| compound | symmetry | theory | remark | formation enthalpy [eV/atom] | expt. |
|---|---|---|---|---|---|
| SnSi2C3 | P3m1 | revTPSS | - | 0.14 | - |
| Fe5B2Si | I4/mcm | PET-OMat-S (machine-learned potential) | - | -0.36 | - |
| GeSb2S4 | I-4m2 | rVV10 | - | -0.29 | - |
| SrTi2HfO6 | P4/mmm | SevenNet-l3i5 (machine-learned potential) | - | -2.71 | - |
| Cd2BeSe3 | P3m1 | DFT (PBE) | doubtful: it includes the strain energy of another functional's geometry | -0.56 | - |
| α-ThSi2 | - | DFT (LDA) | - | -0.66 | formation enthalpy -42 kcal/mol (Cc (tetragonal, α), 298 K) |
| La2TiRuO6 | P4/mmm | WC | doubtful: it includes the strain energy of another functional's geometry | -2.72 | - |
| Ga2AlP3 | Cm | DFT (PBE) | - | -0.48 | - |
| ordered Ga0.5Al0.5N | P3m1 | DFT (PBE) | doubtful: it includes the strain energy of another functional's geometry | -0.95 | - |
| SiO2 | I41/amd | DFT (PBE) | - | -2.57 | SiO2 (phase not stated): formation enthalpy -908.3 kJ/mol (298 K) |
| NbC | P63mc | PET-MAD-S 1.6 (machine-learned potential) | - | -0.14 | NbC (Fm-3m): formation enthalpy -141 kJ/mol |
| ScTi4Fe5Sn5 | R3m | DFT (PBE) | - | -0.10 | - |
| ScBN2 | P4/mmm | PET-OMAD-S (machine-learned potential) | - | -0.11 | - |
| AgSbTi2O6 | R3 | DFT (r2SCAN) | doubtful: it includes the strain energy of another functional's geometry | -2.35 | - |
| SnSi2O6 | C222 | DFT (PBE) | doubtful: it includes the strain energy of another functional's geometry | -2.26 | - |
| ordered GaP0.4As0.6 | R3m | PET-MAD-S 1.6 (machine-learned potential) | - | -0.46 | - |
| AlNbO4 | P2_1/c | DFT (PBE) | doubtful: it includes the strain energy of another functional's geometry | -2.55 | - |
| SrAlSi | P-6m2 | DFT (PBEsol) | - | -0.42 | - |
| CrMoN2 | P-3m1 | DFT (r2SCAN) | - | -0.49 | - |
| IrCoNi2Al4 | Pmmm | rVV10 | doubtful: it includes the strain energy of another functional's geometry | -0.68 | - |
| NbPBr | P-6m2 | DFT (PBEsol) | doubtful: it includes the strain energy of another functional's geometry | -0.53 | - |
| Sn3CdSe4 | C2/m | SevenNet-0 (machine-learned potential) | doubtful: it includes the strain energy of another functional's geometry | -0.41 | - |
| ordered Sn0.125Si0.875 | R3 | RPBE | - | 0.23 | - |
| ordered Hf0.5Zr0.5O2 | R-3m | DFT (PBEsol) | doubtful: it includes the strain energy of another functional's geometry | -3.50 | - |
| MgCd2Te3 | P3m1 | PET-OMat-S (machine-learned potential) | - | -0.60 | - |
| BeTiCTe | I2_12_12_1 | DFT (PBEsol) | doubtful: it relaxed to a cell whose proportions differ from the given one's by over 8% | 0.07 | - |
| NaBiTi2O6 | I-42m | DFT (PBE) | - | -2.33 | - |
| MoAg | Pmma | DFT (PBEsol) | - | 0.48 | - |
| Cu2NF | P-4m2 | DFT (LDA) | - | -0.31 | - |
| Mg5S3Se2 | Cm | DFT (PBEsol) | - | -1.33 | - |
| Ni3InBi | P-6m2 | DFT (PBE) | - | 0.06 | - |
| Pb3SSe2 | C2/m | DFT (LDA) | - | -0.55 | - |